First-principles data

## CaAlGa3O7 (P1, #1), +2% [010] uniaxial strain
PBEsol results
remark: doubtful: the cell isn't fully relaxed
energy relative to the unstrained cell: 1.208 meV/atom
uniaxial stress, positive in tension: 1.457 GPa

## ZnGeN2 (I-42d), -0.5% biaxial strain in the (001) plane
PBEsol results
lowest optical phonon at the zone centre (negative if imaginary): 165.4 cm⁻¹

## ordered Cs0.25K0.25Rb0.5NaTe (I4mm, #107)
MACE-MPA-0 (machine-learned potential) results
bulk modulus: 17 GPa

## NaLiAu2F8 (C2/m), +2.4% biaxial strain in the (001) plane
SevenNet-0 (machine-learned potential) results
energy relative to the unstrained cell: 3.502 meV/atom
mean in-plane stress, positive in tension: 1.462 GPa

## Rh2PdAuNi4Ge4 (I4mm, #107)
MACE-MPA-0 (machine-learned potential) results
volume: 13.8 Å³ per atom

## orthorhombic PtSi (Pnma, #62)
PBEsol results
lattice constant a: 5.585 Å
lattice constant b: 3.607 Å
lattice constant c: 5.913 Å
density: 12.44 g/cm³
mean distance to the nearest neighbour: 2.421 Å
shortest distance from Pt to its first shell of neighbours: 2.421 Å
experiment: a = 5.595, b = 3.603, c = 5.932 Å (diffraction, on the paper's own axes), density = 12.4 g/cm³ (300 K)

## EuOH (R-3m, #166), ε_biax = -4.5% in the (0001) plane, all other strains zero
r²SCANh results
magnetic moment: 2.00 μB per atom

## Ca4As2HI (R-3m, #166)
PET-OMat-S (machine-learned potential) results
lowest optical phonon at the zone centre (negative if imaginary): 46.39 cm⁻¹

## Li2GeF6 (P-31m, #162)
revTPSS results
formation energy: -2.69 eV per atom

## VSe2 (P63/mmc, #194), constrained to the VS2 lattice
r²SCAN+D3(BJ) results
density of states within about 0.2 eV of the Fermi level: 0.182 states/eV per atom
spin polarisation near the Fermi level: -20.12 %
largest spin moment on one atom: 0.932 μB

## SbTe3 (P4/mmm, #123)
LDA results
volume: 30.0 Å³ per atom

## A15 Mo3Al (Pm-3n, #223)
PBEsol results
volume: 14.9 Å³ per atom

## Mg2Cd2ZnTe5 (R3m)
PBEsol results
elastic Debye temperature: 175.4 K

## CaSc2ZrO6 (R3, #146), shear strain of +2.4% between the [11-20] and [0001] directions
rev-vdW-DF2 results
calculated band gap: 4.31 eV

## LuAs2O4Cl (P4/mmm, #123)
r2SCAN results
volume: 13.7 Å³ per atom

## Sc2Cd (Cmcm, #63)
SOGGA results
calculated band gap: 0.00 eV

## InTiF5 (Imm2)
r2SCAN results
remark: without LO-TO splitting
highest zone-center phonon: 599 cm⁻¹

## ordered Cd0.4Hg0.4Zn0.2S (I-4m2, #119), -1.5% isotropic strain within the (001) plane
r2SCAN results
energy relative to the unstrained cell: 1.794 meV/atom
mean in-plane stress, positive in tension: -0.799 GPa

## Mg3La2 (C2/m, #12)
HSE06 results
remark: doubtful: the cells may differ in a second way, such as a distortion that only some of them made, so their differences needn't come from the stated change
volume: 29.5 Å³ per atom

## KBiF6 (P312, #149)
PBEsol results
bulk modulus: 9 GPa

## PtNi2Al3 (P4/mmm, #123)
BEEF-vdW results
remark: without LO-TO splitting
highest zone-center phonon: 348 cm⁻¹

## Cu3Au-type Ni3Sn
rev-vdW-DF2 results
calculated band gap: 0.00 eV
experiment: Ni3Sn (P63/mmc): band gap = 0 eV (metallic, no gap)

## Al4O4I3Br (Cm)
SevenNet-0+D3(BJ) (machine-learned potential) results
volume: 18.7 Å³ per atom

## IrRu (Pmmn, #59)
HSE06 results
calculated band gap: 0.00 eV